Simulation summary

BiCdO2F (#62) by r2SCAN+rVV10 → ρ_calc 7.66 g/cm^3, E_hull (compound itself excluded from the hull) 55 meV atom⁻¹, crystal binding energy relative to isolated atoms 3.77 eV atom⁻¹
FeCu (#123) by OFR2 → formation energy 0.16 eV atom⁻¹; vs measured: FeCu (alloy, Fm-3m): formation enthalpy 25.99 kJ/mol, or 0.1347 eV/atom (DSC heat of decomposition into Fe and Cu)
KNaGa2Bi2Sb6(013) surface (#31) by r2SCAN+rVV10 (remark: may be polar) → surface energy γ 0.56 J m⁻²
Al15Si3P11 (Pmm2) by r²SCAN → mean atomic volume 20.7 Å^3/atom
PdPt2S3 (P42/mmc) by r²SCAN → mean atomic volume 18.7 Å^3/atom
aluminum antimonate (#35), gap: G0W0, wavelength: 589, thickness: 500 by an independent-particle absorption spectrum (r2SCAN, shifted to G0W0's gap) → computed offset of the absorption edge above E_g 1.96 eV, refractive index at a wavelength of 589 nm 1.86, 589 nm birefringence 0.081
CsNbTe2 (P63/mmc) by r2SCAN+rVV10 → formation energy -0.77 eV atom⁻¹
Li3MgZrNb3W4O24 (#146) by r²SCAN → lowest eigenvalue of the piezoelectric strain tensor d_3jk (field along polar axis 3) 0.3 pC/N, max. thickness-shear k² 62.6 %, largest transverse piezoelectric stress coefficient e31,f of a film clamped in plane 6.00 C/m2, maximum piezoelectric energy-harvesting FOM (e31,f)²/(ε_0ε_r) 69.2 GPa
Th2GeO6 (#68), start: r²SCAN, carriers: holes by G₀W₀@r2SCAN → G₀W₀ quasiparticle hole mass in the direction of smallest mass 1.49 m_0, hole mass m_h at the G_0W_0 level (max. over directions) 7.35 m_0, assured hole DOS mass m_dh from single-shot GW 2.76 m_0, p-type Fermi surface complexity factor N_v*K* from G0W0 1.1, assured hole complexity factor (G0W0) 1.1
LiPdGa (#164) by GGA-PBEsol → resistivity of a square wire of width 8 nm at room temperature 15.7 μΩ·cm
Ba4Pd3Cu3 (#160) by r2SCAN+rVV10 → ρ_calc 6.06 g/cm^3, E_hull (compound itself excluded from the hull) 45 meV atom⁻¹, crystal binding energy relative to isolated atoms 3.77 eV atom⁻¹, N(E_F) 0.48 per eV per atom
Pb2Ti3SnW3O18 (P-1) by HSE → computed energy gap 2.76 eV
AlTa2O6 (#136) by r²SCAN → mean atomic volume 10.7 Å^3/atom
Hf3O (#167) by r²SCAN → ρ_ph(300 K) along the most conductive axis 30.50 μΩ·cm, resistivity anisotropy ρ_max/ρ_min 2.21, r2SCAN electron-phonon resistivity at 77 K in the Ziman approximation 8.11 μΩ·cm, temperature coefficient of the phonon-limited resistivity at room temperature in r2SCAN 0.365 % per K, τ_Drude (300 K, r2SCAN) 21.3 fs, Drude plasma frequency calculated with r2SCAN 2.19 eV
LiTaWO6 (#146) by r²SCAN → mean atomic volume 11.6 Å^3/atom
Sc3Fe (Cmcm) by r²SCAN → magnetic moment per atom 0.00 μ_B/atom